{"formula": "NaFe2(HPO4)(PO4)", "sg": "P-1", "xc": "r2SCAN+U", "net magnetic moment [μB/atom]": 0.00}
{"formula": "NbSbO4", "sg": "Pnna", "xc": "DFT (r2SCAN)", "elastic constant (C44) [GPa]": 50.5, "elastic constant (C55) [GPa]": 11.5, "elastic constant (C66) [GPa]": 16.8}
{"formula": "Zn4Pd5Nb", "sg": "P4/mmm", "xc": "DFT (r2SCAN)", "colour CIELAB (L*)": 82, "colour CIELAB (a*)": 0.00, "colour CIELAB (b*)": 8, "colour CIELAB (C*)": 8}
{"formula": "Remeika phase Sn13Rh4La3", "xc": "DFT (r2SCAN)", "remark": "metallic, and in good metals electrons carry most of the heat", "bulk over shear modulus": 1.77, "longitudinal sound speed [km/s]": 4.35, "transverse sound speed [km/s]": 2.47, "mean sound speed [km/s]": 2.74, "Debye temperature [K]": 285, "minimum lattice thermal conductivity [W/(m K)]": 0.63, "experimental value": "Debye temperature 234 K (cubic skutterudite-related (Remeika phase), ceramic, calorimetric, specific heat)"}
{"formula": "GaPuO3", "sg": "Pnma", "xc": "r2SCAN+U", "other spins edge below the valence band top [eV]": 2.71, "other spins edge above the conduction band bottom [eV]": 0.53}
{"formula": "orthorhombic strontium metaplumbate", "sg": "Pnma", "xc": "DFT (r2SCAN)", "electron density of states mass [m_e]": 0.60, "effective density of conduction states at 300 K [per cm³]": 1.2e+19, "distance to the next conduction band [eV]": 1.96, "hole mass [m_e]": 1.2, "hole density of states mass [m_e]": 3.0, "effective density of valence states at 300 K [per cm³]": 1.3e+20}
{"formula": "AuCa2N", "sg": "R-3m", "xc": "DFT (r2SCAN)", "quadrupole coupling size (N) [MHz]": 0.779, "highest NQR line (N) [MHz]": 0.584}
{"formula": "PdAg5Zn6", "sg": "Immm", "xc": "DFT (r2SCAN)", "electrons per atom (filled shells, Pd 4d)": 9.6, "band centre from the Fermi level (filled shells, Pd 4d) [eV]": -3.27, "electrons per atom (filled shells, Ag 4d)": 9.9, "band centre from the Fermi level (filled shells, Ag 4d) [eV]": -5.39, "electrons per atom (filled shells, Zn 3d)": 10, "band centre from the Fermi level (filled shells, Zn 3d) [eV]": -7.75}